Computed values

According to r²SCAN, CaZr(BO$_3$)$_2$ in R-3 has a calculated E$_g$ of 5.05 eV.

Experiment gives Sr2PdO3 (Immm) a volume of 15.10 Å³/atom (diffraction). According to r²SCAN, Sr$_2$PdO$_3$ in C2/c has a cell volume per atom of 15.1 Å^3/atom.

Experimentally, MgTi2O5 (Cmcm) has a volume of 11.37 Å³/atom (diffraction). At the r²SCAN level, karrooite (MgTi2O5) in Cmcm shows a cell volume per atom of 11.3 Å^3/atom.

According to r2SCAN+rVV10, Ag$_2$GaTe$_3$ in Cc has a crystal density of 6.13 g cm⁻³, a decomposition energy ΔE$_d$ (compound minus competing phases) of 52 meV per atom, a cohesive energy per atom of 2.98 eV per atom and an electronic density of states at the Fermi level N(E$_F$) of 0.49 per eV per atom.

According to derived from AMSET without the carriers' screening of phonons (r2SCAN's bands fitted to HSE06's, with spin-orbit coupling), and from the phonons' Boltzmann equation (r2SCAN), Sr$_3$As$_4$ in Fdd2 has a ZT_max (p-type, T = 900 K, κ$_{ph}$ scaled from 300 K) of 0.769.

At the r²SCAN level, Nb$_4$CrSi$_3$ in I4/mcm shows a cell volume per atom of 15.3 Å^3/atom.

At the r²SCAN level, AuSi in Cmcm shows a cell volume per atom of 22.0 Å^3/atom.

According to r2SCAN+rVV10, BaGe$_2$O$_5$ in Cmce has a largest longitudinal-mode acousto-optic figure of merit of 1.63 10⁻¹⁵ s³/kg, a max. Brillouin FOM (n⁷p²/ρv) of 45.7 10⁻⁹ m² s/kg, a pressure coefficient of the mean refractive index of 1.67 10⁻³ per GPa and a largest stress-optical coefficient of 2.22 per TPa.

At the Boltzmann equation in r2SCAN level, Ba$_3$Ti$_2$O$_7$ in Fmm2 shows a Wigner coherence term as a fraction of the total lattice thermal conductivity at room temperature (r2SCAN, Boltzmann transport) of 11.00 %, a κ$_{ph}$ anisotropy ratio (max/min, 300 K, r2SCAN-BTE) of 1.80, a minimum principal component of κ$_{ph}$(300 K) from the BTE at the r²SCAN level of 2.81 W/m-K, a r2SCAN Boltzmann-equation mean phonon linewidth relative to frequency at room temperature of 3.70 % and a directionally averaged lattice contribution to the thermal conductivity at room temperature (DFT, r2SCAN) of 4.09 W/m-K.

According to r²SCAN, Co$_8$N in Fm-3m has an incompressibility of 221 GPa.

According to r²SCAN, Ba$_3$Zr$_2$O$_7$(001) surface in I4/mmm has a surface energy γ of 0.59 J/m².

At the HSE06 level, MgZn4O5 in C2/m shows a magnetic moment per atom of 0.00 Bohr magnetons per atom.

According to r²SCAN, IrPt$_4$ in R-3m has a calculated E$_g$ of 0.00 eV.

At the r2SCANh level, ordered Cd$_{0.25}$Zn$_{0.75}$O in P3m1 shows an E$_{form}$ of -1.50 eV per atom.

According to r2SCAN with independent particles and HSE06's gap, at long wavelengths, orthorhombic In$_2$Mo$_3$O$_{12}$ (gap: HSE06, wavelength: 589, thickness: 500) has a long-wavelength refractive index (IPA) of 1.79 and a static birefringence Δn (IPA) of 0.006.

According to r2SCAN+U, NaMnAsO$_4$ in Pnma has a calculated E$_g$ of 2.57 eV.

Measurements on InP (F-43m) find a thermal conductivity of 66 W/(m K) (single crystal). According to Boltzmann equation in r2SCAN+rVV10, wurtzite InP in P63mc has a Wigner coherence term as a fraction of the total lattice thermal conductivity at room temperature (r2SCAN, Boltzmann transport) of 0.08 %, a κ$_{ph}$ anisotropy ratio (max/min, 300 K, r2SCAN-BTE) of 1.02, a minimum principal component of κ$_{ph}$(300 K) from the BTE at the r²SCAN level of 58.33 W/m-K, a r2SCAN Boltzmann-equation mean phonon linewidth relative to frequency at room temperature of 0.26 %, a directionally averaged lattice thermal conductivity κ$_L$ at room temperature from the r2SCAN phonon BTE of 58.81 W/m-K and a mean phonon thermal conductivity κ$_{ph}$ at room temperature and 20 nm grain size calculated using r2SCAN with van der Waals corrections of 5.15 W/m-K.

According to r²SCAN, Co$_2$Si$_3$ in P6$_3$/mmc has a cell volume per atom of 12.5 Å^3/atom.

At the r²SCAN level, MoAlSi(0001) surface in P3$_2$12 shows a work function of 4.08 eV.

At the r2SCAN with independent particles and HSE06's gap, at 589 nm level, Al2GeO4 in Ama2 (gap: HSE06, wavelength: 589, thickness: 500) shows a n at 589 nm (for ħω < direct E$_g$) of 1.782 and a birefringence at 589 nm (if below the direct band gap) of 0.103.

According to r²SCAN, Au$_2$Cd$_3$(110) surface in I4/mmm has a work function of 4.43 eV.

At the r2SCAN, for the best-conducting or the mean polarisation level, LaCo$_5$Ge$_3$ in Cmcm (remark: above a zero of ε1 at 3.43 eV that is too damped to count) shows a lowest plasmon energy ħω_p (highest-conductivity or averaged polarization) of 16.14 eV.

At the DD-r2SCANH with spin-orbit coupling level, AuInSe$_2$ in Cc shows a calculated E$_g$ of 2.35 eV.

At the r²SCAN level, CsCuSe$_2$ in P2$_1$/c shows a magnetic moment per atom of 0.00 Bohr magnetons per atom.

At the r²SCAN level, Na2CaBi2Nb4O15 in Cmc21 shows a magnetic moment per atom of 0.00 Bohr magnetons per atom.

According to AMSET without the carriers' screening of phonons (r2SCAN's bands fitted to HSE06's, with spin-orbit coupling), CsK$_2$Ag$_3$As$_2$ in R-3m has a μ$_p$ at 600 K from AMSET of 10 cm² V⁻¹ s⁻¹, an AMSET-calculated p-type power factor maximized over carrier concentration at 600 K of 9.3 μW/(cm K²), a thermoelectric power from AMSET for 10¹⁹ holes/cm³ at 600 K of 384 uV/K, a p-type zT_max at 600 K for an assumed κ$_{lat}$ of 0.32, a hole mobility μ$_h$ at 600 K along the second-highest-mobility axis (AMSET) of 11 cm² V⁻¹ s⁻¹ and an inverse hole lifetime due to polar phonons in the impurity-free crystal at 600 K of 220.1 per ps.

At the r²SCAN level, Li$_2$ZrO$_3$(001) surface in C2/m shows an IP of 5.12 eV.

At the r²SCAN level, La$_4$GaTe$_3$(011) surface in P2/c shows a surface energy γ of 0.69 J/m².

At the PBE0 level, NaErF$_4$ in I4$_1$/amd (remark: without LO-TO splitting) shows a highest Γ-point phonon frequency of 476 1/cm.

At the DD-RSH-CAM level, Nd$_3$GaO$_6$ in Cmc2$_1$ (remark: 4f levels left out) shows a calculated bandgap difference (lowest direct − fundamental, DD-RSH-CAM) of 0.15 eV.

At the r2SCAN+rVV10 level, Zn$_3$BeTe$_4$ in I-42m (temperature: 300) shows a κ$_L$,c(300 K) from DFT (r2SCAN) + phonon BTE of 15.27 W/m-K.

According to r²SCAN, the (221) surface of HoNiCu4 in Cmmm (no spin) has a work function of 3.93 eV.